DFT results

Hf8Ir2AgAu (I4/mmm) | r2SCAN+SOC (remark: doubtful: it includes the strain energy of another functional's geometry) | energy of formation -0.50 eV per atom
HfNbS<sub>4</sub> (P-6m2) | r2SCAN+D3(BJ) | energy of formation -1.44 eV per atom
CaMg7O8 (P3m1) | MACE-MPA-0+D3(BJ) (machine-learned potential) | energy of formation -2.84 eV per atom
AgAu<sub>2</sub>Si (R-3m) | HSE | energy of formation 0.12 eV per atom
Mg2CaI6 (C2/m) | HSE (remark: doubtful: it includes the strain energy of another functional's geometry) | energy of formation -1.47 eV per atom
MgPb<sub>4</sub>S<sub>4</sub>Se (C2/m) | r2SCAN+rVV10 | energy of formation -0.88 eV per atom
IrPt<sub>3</sub> (Pmmm) | RPA@r2SCAN | energy of formation 0.03 eV per atom
Y2NiZn (Amm2) | r2SCAN+rVV10 | energy of formation -0.35 eV per atom
ordered W<sub>2.5</sub>Mo<sub>0.5</sub>Si (P-4m2) | r2SCAN+SOC | energy of formation -0.08 eV per atom
BiI<sub>2</sub>O<sub>2</sub>Sc (P4mm) | rVV10 | energy of formation -1.98 eV per atom
AlBIn<sub>2</sub>Sb<sub>4</sub> (Pm) | PET-MAD-S 1.6 (machine-learned potential) | energy of formation 0.08 eV per atom
SSeSn (Cc) | GGA-PBEsol | energy of formation -0.29 eV per atom
IrRh<sub>3</sub>Sb<sub>4</sub>Ti<sub>4</sub> (P-43m) | GGA-PBEsol | energy of formation -0.84 eV per atom
HfMnRuRh (F-43m) | DFT-LDA | energy of formation -0.33 eV per atom
AlCu<sub>2</sub>Pt<sub>2</sub> (I4/mmm) | PET-OMat-S (machine-learned potential) | energy of formation -0.53 eV per atom
HInO<sub>2</sub> (R3m) | r²SCAN | energy of formation -1.56 eV per atom
S<sub>5</sub>Ta<sub>2</sub> (Cmmm) | r2SCAN+D3(BJ)-ATM | energy of formation -0.83 eV per atom
ordered In<sub>0.2</sub>Al<sub>0.8</sub>P<sub>0.8</sub>As<sub>0.2</sub> (R3m) | BEEF-vdW | energy of formation -0.51 eV per atom
KLiTe (Pnma) | PET-OMAD-S (machine-learned potential) | energy of formation -1.05 eV per atom
C<sub>4</sub>Mo<sub>2</sub>SiTi (P3m1) | optB86b-vdW | energy of formation 0.10 eV per atom
Ba<sub>3</sub>CaFe<sub>2</sub>Se<sub>9</sub> (P3m1) | HSE (remark: not the ground state) | energy of formation -1.15 eV per atom
ordered MgLaCuSi<sub>1.5</sub>Ge<sub>0.5</sub> (C2) | vdW-DF2 | energy of formation -0.40 eV per atom
As<sub>2</sub>PtSr (P2/m) | RPA@r2SCAN (remark: doubtful: it includes the strain energy of another functional's geometry) | energy of formation -0.88 eV per atom
β-NTa<sub>2</sub> | GGA-PBEsol | energy of formation -1.05 eV per atom [experimental value: formation enthalpy -270.7 kJ/mol (298.15 K, combustion bomb calorimetry)]
PbSb<sub>2</sub>Zn (I-42d) | r2SCAN+rVV10 | energy of formation 0.02 eV per atom
Cu<sub>3</sub>Mg<sub>2</sub>Zn (R-3m) | HSE | energy of formation -0.17 eV per atom
LaPd<sub>4</sub>Zn (F-43m) | r²SCAN | energy of formation -0.63 eV per atom
Mn<sub>3</sub>Ni<sub>6</sub>Pd<sub>2</sub>Pt (C2/m) | r2SCAN+rVV10 | energy of formation -0.28 eV per atom
cubic BiLi<sub>3</sub> | PET-MAD-S 1.6 (machine-learned potential) | energy of formation -0.64 eV per atom [experimental value: formation enthalpy -55.5 kcal/mol, or -0.602 eV/atom (298 K)]
L12 Au<sub>3</sub>Cu | GGA-PBEsol | energy of formation -0.02 eV per atom [experimental value: Au3Cu (phase not stated): formation enthalpy -16.1 kJ/mol, or -0.0417 eV/atom (298 K)]
Cs2AgAs (Cmcm, orthorhombic) | GGA-PBEsol | energy of formation -0.37 eV per atom
ordered Ga<sub>0.2</sub>Al<sub>0.8</sub>As (Cm) | PET-MAD-S 1.6 (machine-learned potential) | energy of formation -0.58 eV per atom